Calculated properties

We ran DFT-r2SCAN on Zn2NCl (space group Pna21) and found that its mean atomic volume is 16.9 Å^3/atom.
We ran DFT-r2SCAN on ScCoSn (space group Pnma) and found that its mean atomic volume is 18.6 Å^3/atom.
We ran DFT-r2SCAN on Ba4Bi3 (space group I-43d) and found that its mean atomic volume is 43.5 Å^3/atom. When it is measured, the volume is 41.94 Å³/atom (diffraction).
We ran HSE06+D3 on Sn2Te3 (space group R-3m) and found that its mean atomic volume is 29.4 Å^3/atom.
When Hg24Zn7RhSe32 (space group I-42m) is calculated with r²SCAN+rVV10, the mean atomic volume is 27.2 Å^3/atom.
When SrMg2Sb2 (space group P-3m1) is calculated with r²SCAN+rVV10, the mean atomic volume is 30.0 Å^3/atom. Experiment gives SrMg2Sb2 (P-3m1) a volume of 29.96 Å³/atom (diffraction).
We ran r²SCAN+rVV10 on Sr2GeSe4 (space group P21/m) and found that its mean atomic volume is 28.2 Å^3/atom. Measurements on Sr2GeSe4 (Ama2) find a volume of 28.70 Å³/atom (diffraction).
When TbSeBr (space group Pmmn) is calculated with r²SCAN+rVV10, the mean atomic volume is 30.8 Å^3/atom.
When CaTb3Mn4O12 (space group Pm) is calculated with DFT-r2SCAN, the mean atomic volume is 11.0 Å^3/atom.
We ran DFT-HSE06 on BiScO4 (space group I41md) and found that its mean atomic volume is 12.8 Å^3/atom.
When Zn15PdO16 (space group Cm) is calculated with r²SCANh, the mean atomic volume is 11.9 Å^3/atom.
When In2Te2Se (space group Cc) is calculated with r²SCAN+rVV10, the mean atomic volume is 33.5 Å^3/atom.
When MoGa31Sb24As8 (space group Cm) is calculated with r²SCAN+rVV10, the mean atomic volume is 26.9 Å^3/atom.
When Sr16Ni15MnO48 (space group Cm) is calculated with r²SCAN+U, the mean atomic volume is 12.1 Å^3/atom.
We ran DFT-r2SCAN on Ba6Mg11F34 (space group P-1) and found that its mean atomic volume is 13.2 Å^3/atom. As measured, it has a volume of 13.25 Å³/atom (diffraction).
We ran DFT-r2SCAN on Zr4Ta2C5 (space group P-3m1) and found that its mean atomic volume is 13.4 Å^3/atom.
We ran DFT-PBEsol on Sc5N4 (space group C2/m) and found that its mean atomic volume is 12.5 Å^3/atom.
We ran DFT-r2SCAN on Cu16H (space group Im-3m) (no spin) and found that its mean atomic volume is 10.9 Å^3/atom.
When Ca3YNi8 (space group R3m) is calculated with DFT (LDA), the mean atomic volume is 14.1 Å^3/atom.
When La16RuPd31B32C16 (space group I-42m) is calculated with DFT-r2SCAN, the mean atomic volume is 13.4 Å^3/atom.
We ran DFT-r2SCAN on Cs16SeF15 (space group Fm-3m) and found that its mean atomic volume is 25.5 Å^3/atom.
We ran DFT-r2SCAN on CoAl5 (space group I4/mcm) and found that its mean atomic volume is 15.3 Å^3/atom.
We ran r²SCAN+rVV10 on ordered ZnTe0.5S0.5 (space group P3m1) and found that its mean atomic volume is 23.6 Å^3/atom.
We ran DFT-r2SCAN on W5B18P (space group P3m1) and found that its mean atomic volume is 9.2 Å^3/atom.
We ran r²SCAN+rVV10 on Sr3P4 (space group Fdd2) and found that its mean atomic volume is 25.7 Å^3/atom. In the lab, it shows a volume of 25.90 Å³/atom (diffraction).
When cobalt blue (CoAl2O4) is calculated with r²SCAN+U, the mean atomic volume is 9.5 Å^3/atom.
When La2Zr2O7 pyrochlore is calculated with r²SCAN+rVV10, the mean atomic volume is 14.3 Å^3/atom. As measured, it has a volume of 14.35 Å³/atom (diffraction).
When Ge38Sb7PI8 (space group R3) is calculated with HSEsol, the mean atomic volume is 23.2 Å^3/atom.
We ran DFT-r2SCAN on La3RuTl (space group P63/m) and found that its mean atomic volume is 30.4 Å^3/atom.
We ran DFT-r2SCAN on Zr4CoPd (space group P4/mcc) and found that its mean atomic volume is 19.2 Å^3/atom.
When double perovskite Sr2CaReO6 is calculated with DFT-r2SCAN, the mean atomic volume is 13.8 Å^3/atom.
We ran DFT-r2SCAN on β-NaFeO2-type MgSiN2 and found that its mean atomic volume is 10.6 Å^3/atom.